Simulation summary

r2SCAN+DMFT at 600 K with a fixed double counting, paramagnetic predicts that CoNi12Ga2Sb (I4/mmm, No. 139) (double counting: fixed, kelvin: 600) has a charge gap of the paramagnetic DMFT solution of 0.0 eV.
r2SCAN+DMFT at 600 K with a fixed double counting, paramagnetic predicts that Zr2FeCo5B2 (P4/mbm, No. 127) (double counting: fixed, kelvin: 600) has a charge gap of the paramagnetic DMFT solution of 0.0 eV, a largest long-lived local moment of the paramagnet along a single axis from dynamical mean-field theory of 2.58 μB and a maximum instantaneous local moment along a single axis (DMFT) of 2.80 μB.
r2SCAN+DMFT at 600 K, paramagnetic gives Cr2GeO6 (P42/mnm, No. 136) (double counting: following, kelvin: 600) a charge gap of the paramagnetic DMFT solution of 0.0 eV, a largest long-lived local moment of the paramagnet along a single axis from dynamical mean-field theory of 1.96 μB and a maximum instantaneous local moment along a single axis (DMFT) of 2.32 μB.
r2SCAN+DMFT at 600 K, paramagnetic gives VSbO3 (Pnma, No. 62) (double counting: following, kelvin: 600) a charge gap of the paramagnetic DMFT solution of 1.2 eV, a largest long-lived local moment of the paramagnet along a single axis from dynamical mean-field theory of 1.95 μB and a maximum instantaneous local moment along a single axis (DMFT) of 2.14 μB.
r2SCAN+DMFT at 600 K with a fixed double counting, paramagnetic predicts that YFe4P2 (P42/mnm, No. 136) (double counting: fixed, kelvin: 600) has a charge gap of the paramagnetic DMFT solution of 0.0 eV, a largest long-lived local moment of the paramagnet along a single axis from dynamical mean-field theory of 0.78 μB and a maximum instantaneous local moment along a single axis (DMFT) of 1.94 μB.
r2SCAN+DMFT at 600 K with a fixed double counting, paramagnetic gives Fe2CoPd3 (P4/mmm) (double counting: fixed, kelvin: 600) a charge gap of the paramagnetic DMFT solution of 0.0 eV, a largest long-lived local moment of the paramagnet along a single axis from dynamical mean-field theory of 2.70 μB and a maximum instantaneous local moment along a single axis (DMFT) of 2.90 μB.
r2SCAN+DMFT at 600 K with a fixed double counting, paramagnetic gives Mn5SiB2 (I4/mcm, No. 140) (double counting: fixed, kelvin: 600) a charge gap of the paramagnetic DMFT solution of 0.0 eV and a largest long-lived local moment of the paramagnet along a single axis from dynamical mean-field theory of 1.28 μB. Measurements on Mn5SiB2 (I4/mcm) find a band gap of 0 eV (metallic, no gap).
r2SCAN+DMFT at 600 K with a fixed double counting, paramagnetic gives hexagonal Laves phase Mn2Co3Ge (P63/mmc) (double counting: fixed, kelvin: 600) a charge gap of the paramagnetic DMFT solution of 0.0 eV, a largest long-lived local moment of the paramagnet along a single axis from dynamical mean-field theory of 3.54 μB and a maximum instantaneous local moment along a single axis (DMFT) of 3.71 μB.
r2SCAN+DMFT at 600 K with a fixed double counting, paramagnetic predicts that TiFeSi2 (Pbam, No. 55) (double counting: fixed, kelvin: 600) has a charge gap of the paramagnetic DMFT solution of 0.0 eV, a DMFT mass enhancement of 1.30, a coefficient of the T-linear electronic heat capacity per formula unit in DMFT of 8.1 mJ/(mol K²), a largest long-lived local moment of the paramagnet along a single axis from dynamical mean-field theory of 0.30 μB and a maximum instantaneous local moment along a single axis (DMFT) of 1.67 μB.
r2SCAN+DMFT at 600 K with a fixed double counting, paramagnetic gives Y3Co (Pnma, No. 62) (double counting: fixed, kelvin: 600) a charge gap of the paramagnetic DMFT solution of 0.0 eV, a DMFT mass enhancement of 1.05, a coefficient of the T-linear electronic heat capacity per formula unit in DMFT of 11.1 mJ/(mol K²), a largest long-lived local moment of the paramagnet along a single axis from dynamical mean-field theory of 0.09 μB and a maximum instantaneous local moment along a single axis (DMFT) of 1.38 μB. In experiments on Y3Co (Pnma), the band gap is 0 eV (a metal, no gap).
r2SCAN+DMFT at 600 K, paramagnetic predicts that Mn2O(AsO4) (Pnnm, No. 58) (double counting: following, kelvin: 600) has a charge gap of the paramagnetic DMFT solution of 2.7 eV, a largest long-lived local moment of the paramagnet along a single axis from dynamical mean-field theory of 4.80 μB and a maximum instantaneous local moment along a single axis (DMFT) of 4.82 μB.
r2SCAN+DMFT at 600 K with a fixed double counting, paramagnetic predicts that Fe2AlB2 (P4/mbm, No. 127) (double counting: fixed, kelvin: 600) has a charge gap of the paramagnetic DMFT solution of 0.0 eV. Measurements on Fe2AlB2 (Cmmm) find a band gap of 0 eV (metallic, no gap).